Simulation summary

orthorhombic ordered AlP₀.₇₅Sb₀.₂₅ [Amm2, no. 38], ε_[100] = -2.4%, uniaxial | DFT (LDA) (remark: doubtful: the gap is so narrow that the bands may be crossed or inverted) | calculated smallest direct gap: 0.231 eV
moissanite-6H (silicon carbide), (101̄0)-plane biaxial strain: +1% | LC-ωPBE | calculated smallest direct gap: 9.142 eV [expt.: unstrained SiC (cubic, F-43m): smallest direct gap 6.0 eV (300 K)]
trigonal Cd1 Se3 Zn2 [P31m, no. 157] | DFT-HSE06 | calculated smallest direct gap: 1.998 eV
orthorhombic Cd1 Cu2 S2 Sn1 Te2 [Fmm2, no. 42] | DFT-HSE06 | calculated smallest direct gap: 0.535 eV
monoclinic Br2 Cs1 [C2/m, no. 12] | DFT-HSE06 | calculated smallest direct gap: 3.235 eV
rhombohedral Cu3 S3 Se1 V1 [R3m, no. 160], +1.5% [112̄0] uniaxial strain, lateral dimensions fixed | B3LYP | calculated smallest direct gap: 2.547 eV | strain energy: 0.886 meV/atom | uniaxial tensile stress (negative in compression): 0.844 GPa
trigonal Be5 Cd1 S5 Se1 [P3m1, no. 156] | HSEsol | calculated smallest direct gap: 2.850 eV | direction-averaged hole mass m_h (harmonic mean): 0.638 m₀
orthorhombic tin(II) sulfide [Pnma, no. 62], (010)-plane biaxial strain: +2.4% | DFT-HSE06 | calculated smallest direct gap: 1.933 eV [expt.: unstrained SnS (orthorhombic alpha, Pnma): smallest direct gap 1.5 eV]
monoclinic Al1 Cd1 N3 Si1 [P2₁, no. 4], (100)-plane biaxial strain: +3% | DFT-HSE06 | calculated smallest direct gap: 3.802 eV | strain energy: 24.29 meV/atom | ⟨σ_∥⟩ (tension positive): 11.25 GPa
LaScF6 [Fm-3m], on the lattice of LaGaF6 | BEEF-vdW | calculated smallest direct gap: 6.909 eV
BaBiO2I [I4mm], +2.25% shear strain between [100] and [001] | DFT-HSE06 | calculated smallest direct gap: 3.120 eV
rhombohedral ordered Sn₀.₄Ge₀.₆S₀.₄Se₀.₆ [R3m, no. 160], ε_[0001] = -0.75%, uniaxial | DFT-HSE06 | calculated smallest direct gap: 0.498 eV
triclinic Ag1 Ba1 O4 [P1̄, no. 2] | DFT-HSE06 | calculated smallest direct gap: 2.369 eV
trigonal Pt1 S2 Se2 Sn1 [P3̄m1, no. 164], (0001)-plane biaxial strain: +1% | HSE06+D3(BJ) | calculated smallest direct gap: 1.554 eV | strain energy: 2.138 meV/atom | ⟨σ_∥⟩ (tension positive): 1.674 GPa
hexagonal Al5 C3 N1 [P6₃mc, no. 186], ε_[112̄0] = +1%, uniaxial | vdW-DF3-opt2 | calculated smallest direct gap: 1.566 eV
chalcopyrite silver aluminium sulfide [I4̄2d, no. 122], (001) in-plane biaxial strain of +2.4%, no out-of-plane cell relaxation | DD-PBE0 | calculated smallest direct gap: 3.121 eV [expt.: unstrained AgAlS2 (I-42d): band gap 3.13 eV (single crystal, room-temperature gap)]
MgMoN2 [P63/mmc] | DFT-HSE06 | calculated smallest direct gap: 2.391 eV
trigonal C4 Ge1 Hf2 Ti1 [P3m1, no. 156], in the Hf₂TiSiC₄ lattice | DFT-r2SCAN | calculated smallest direct gap: 1.361 eV
monoclinic Cs2 S3 Si1 [C2/m, no. 12], ε_[010] = -2.25%, uniaxial | DFT-PBEsol | calculated smallest direct gap: 2.934 eV
monoclinic ordered SnS₀.₅Se₁.₅ [C2, no. 5] | DFT-HSE06 | calculated smallest direct gap: 2.365 eV
monoclinic K2 Pb1 S1 Te1 [P2₁/m, no. 11], strained +3.6% in shear between [100] and [010] | DFT-HSE06 | calculated smallest direct gap: 1.910 eV
monoclinic ordered In₀.₅Ga₀.₅N [P2/m, no. 10] | DFT-r2SCAN | calculated smallest direct gap: 0.991 eV [expt.: In0.5Ga0.5N (alloy, wurtzite, P63mc): band gap 1.75 eV (film, 295 K, optical absorption)]
rhombohedral ordered Mg₀.₆Zn₀.₄Se₀.₄Te₀.₆ [R3m, no. 160], (101̄0)-plane biaxial strain: +3% | BLYP | calculated smallest direct gap: 0.538 eV
CdZn7S5Se3 [P3m1], on the lattice of MgZn7S5Se3 | DSH | calculated smallest direct gap: 2.378 eV
tetragonal Br1 Cl1 Pb1 [P4/nmm, no. 129] | DFT-HSE06 | calculated smallest direct gap: 3.927 eV
monoclinic As1 Au2 O8 P1 [C2, no. 5], ε_[010] = +3.6%, uniaxial | mBJ | calculated smallest direct gap: 2.954 eV
trigonal Cr1 Se4 Te2 W2 [P3m1, no. 156], ε_[0001] = -2.4%, uniaxial | DFT-HSE06 (remark: not the ground state; doubtful) | calculated smallest direct gap: 1.183 eV
trigonal Ba2 F2 S1 [P3̄m1, no. 164] | DD-r²SCANH | calculated smallest direct gap: 5.790 eV
trigonal Cd2 Mg1 S1 Te2 [P3m1, no. 156] | DD-RSH-CAM | calculated smallest direct gap: 1.987 eV
scheelite-type yttrium orthovanadate | DD-RSH-CAM | calculated smallest direct gap: 5.837 eV [expt.: YVO4 (I41/amd): band gap 3.7 eV (phosphor host, Eu activated)]
triclinic ordered AgCdInTe₀.₅Se₂.₅ [P1, no. 1], in the Ag₂Zn₂In₂TeSe₅ lattice | HISS+SOC (remark: doubtful: this method may have relaxed the cell to another structure than the given one) | calculated smallest direct gap: 1.212 eV
orthorhombic In1 N1 O1 Zn1 [Pmc2₁, no. 26] | mBJ | calculated smallest direct gap: 1.044 eV